DFT-HSE06 gives Cu2Zn2F7 [C2/m] (on the lattice of Ag2Zn2F7) a largest spin moment on one atom of 0.468 μB.
DFT-r2SCAN gives β-quartz-type aluminium orthophosphate (+1% biaxial strain in the (0001) plane) a volume of 14.3 Å³/atom. As measured, unstrained AlPO4 (P3221) has a volume of 12.88 Å³/atom (298 K, diffraction).
DFT-PBEsol predicts that orthorhombic SnZn₂GeAs₄ [No. 39] has an energy relative to the I-4 order of 24.23 meV/atom.
DFT-r2SCAN gives Cs2PtBi2 [Cmcm] a bulk modulus of 14 GPa.
DFT-PBEsol predicts that tetragonal Fe₂SrBaO₆ [No. 123] has a density of states within about 0.2 eV of the Fermi level of 0.218 states/eV per atom and a largest spin moment on one atom of 2.887 μB.
vdW-DF2 predicts that rhombohedral PbHgSTe [No. 160] (remark: without LO-TO splitting) has a highest zone-center phonon frequency of 138 cm-1.
DFT-r2SCAN predicts that orthorhombic AlIn₄P₄Sb [No. 44] (+3% biaxial strain in the (001) plane) has a longest distance from Al to its first shell of neighbours of 2.455 Å and a strain normal to the (001) plane of -3.381 %.
DFT-PBEsol predicts that tetragonal NiLa₂O₄ [No. 139] (remark: not the ground state) has a net magnetic moment of 0.06 μB/atom.
DFT-PBEsol gives monoclinic Zn₃MgO₄ [No. 6] (-1.5% uniaxial strain along [001]) (remark: doubtful) a mean electronic relative permittivity of 4.412 and a long-wavelength refractive index (mean over directions) of 2.100.
DFT-PBEsol gives tetragonal YSbO₄ [No. 141] a shear modulus (Hill average) of 45.13 GPa, a Young's modulus (Hill average) of 121.4 GPa, an elastic constant C11 of 216.0 GPa, an elastic constant C12 of 57.03 GPa and an elastic constant C13 of 92.39 GPa.
DFT-PBEsol predicts that rhombohedral RbCsBr₂F₄ [No. 166] (remark: without LO-TO splitting) has a highest zone-center phonon frequency of 466 cm-1.
DFT-r2SCAN gives trigonal Ta₂Mo₂S₃Te₅ [No. 156] (on the lattice of Mo2V2S3Te5) a net magnetic moment of 0.13 μB/atom.
DFT-r2SCAN gives tetragonal Dy₂La₂Ge₂O [No. 139] a formation energy of -1.59 eV/atom.
DFT-r2SCAN gives hexagonal GaAgTi [No. 194] (+1.5% biaxial strain in the (0001) plane, other dimensions held) (remark: doubtful) an energy relative to the unstrained cell of 6.843 meV/atom.
DFT-r2SCAN gives orthorhombic PdTiGe [No. 62] (+0.5% uniaxial strain along [001]) (remark: doubtful: the average over energy may be far from the value at the Fermi level itself, and can even change the other way) a density of states within about 0.4 eV of the Fermi level of 0.418 states/eV per atom.
DFT-HSE06 gives tetragonal TaGe₂ (tantalum digermanide) [No. 129] a volume of 16.8 Å³/atom. When TaGe2 (P6222) is measured, the volume is 15.79 Å³/atom (diffraction).